compound  symmetry  theory  result  experiment
ZrGeO4 (zirconium germanate)  R-3m, rhombohedral  MACE-MPA-0 (machine-learned potential)  G_Hill 71.23 GPa; E_VRH 192.1 GPa; stiffness matrix element C11 301.7 GPa; stiffness matrix element C12 161.8 GPa; stiffness matrix element C13 181.2 GPa; stiffness matrix element C33 255.4 GPa  -
Cu3InO6  Cmmm, orthorhombic  MACE-MPA-0 (machine-learned potential)  G_Hill 27.55 GPa; E_VRH 77.66 GPa; νH 0.410; longitudinal acoustic velocity (polycrystalline average) 5.416 km s⁻¹; polycrystalline shear wave velocity 2.119 km s⁻¹; ΘD (elastic) 322.9 K  -
InLiPtZr  P4/nmm, tetragonal  MACE-MPA-0 (machine-learned potential)  G_Hill 34.08 GPa; E_VRH 90.88 GPa; stiffness matrix element C11 159.9 GPa; stiffness matrix element C12 32.31 GPa; stiffness matrix element C13 73.60 GPa; stiffness matrix element C33 142.3 GPa  -
FeNiCo16  C2/m  MACE-MPA-0 (machine-learned potential)  G_Hill 97.78 GPa; E_VRH 251.2 GPa; νH 0.285; longitudinal acoustic velocity (polycrystalline average) 6.045 km s⁻¹; polycrystalline shear wave velocity 3.317 km s⁻¹; ΘD (elastic) 495.4 K  -
As4B2In3Sb  Cm, monoclinic  PET-MAD-S 1.6 (machine-learned potential)  G_Hill 39.91 GPa; E_VRH 99.95 GPa; νH 0.252; Vickers hardness HV from an empirical formula 6.027 GPa; longitudinal acoustic velocity (polycrystalline average) 4.567 km s⁻¹; polycrystalline shear wave velocity 2.629 km s⁻¹  -
Cu4SnSr  F-43m, cubic  r2SCAN  G_Hill 33.78 GPa; E_VRH 89.69 GPa; stiffness matrix element C11 118.6 GPa; stiffness matrix element C12 70.60 GPa; stiffness matrix element C44 42.50 GPa  -
AuCo4Ta  F-43m, cubic  EAM (force field)  G_Hill 63.47 GPa; E_VRH 171.0 GPa; stiffness matrix element C11 251.6 GPa; stiffness matrix element C12 154.3 GPa; stiffness matrix element C44 75.84 GPa; νH 0.347  -
hcp tin  P63/mmc, hexagonal  GFN1-xTB (tight binding)  G_Hill 73.04 GPa; E_VRH 193.6 GPa; energy relative to the I4/mmm phase -59.09 meV per atom; νH 0.326; longitudinal acoustic velocity (polycrystalline average) 5.360 km s⁻¹; polycrystalline shear wave velocity 2.726 km s⁻¹  Sn (I41/amd): shear modulus = 19 GPa (single crystal), Young's modulus = 45 GPa (approximate), Poisson's ratio = 0.36, longitudinal speed of sound = 3380 m/s (293 K), transverse speed of sound = 1.61 km/s
Ga2O3 (gallium oxide)  P63/mmc, hexagonal  BEEF-vdW  G_Hill 61.06 GPa; E_VRH 164.3 GPa; stiffness matrix element C11 267.0 GPa; stiffness matrix element C12 207.0 GPa; stiffness matrix element C13 91.37 GPa  Ga2O3 (C2/m): Young's modulus = 209.3 GPa (single crystal, resonant ultrasound spectroscopy); Ga2O3 (β, C2/m): shear modulus = 88 GPa (Voigt average from measured single-crystal stiffnesses)
LaNbB4  P6/mmm  PET-OMat-S (machine-learned potential)  G_Hill 220.2 GPa; E_VRH 490.6 GPa; stiffness matrix element C11 517.5 GPa; stiffness matrix element C12 50.48 GPa; stiffness matrix element C13 84.22 GPa; stiffness matrix element C33 434.2 GPa  -
LaCuO3  Ama2  SevenNet-l3i5 (machine-learned potential)  G_Hill 42.95 GPa; E_VRH 114.2 GPa; νH 0.330; longitudinal acoustic velocity (polycrystalline average) 5.368 km s⁻¹; polycrystalline shear wave velocity 2.704 km s⁻¹; ΘD (elastic) 373.1 K  -
Cd3S2Se4Zn3  Cm, monoclinic  MACE-MPA-0 (machine-learned potential)  G_Hill 19.24 GPa; E_VRH 51.23 GPa; νH 0.331; longitudinal acoustic velocity (polycrystalline average) 3.928 km s⁻¹; polycrystalline shear wave velocity 1.975 km s⁻¹; ΘD (elastic) 223.7 K  -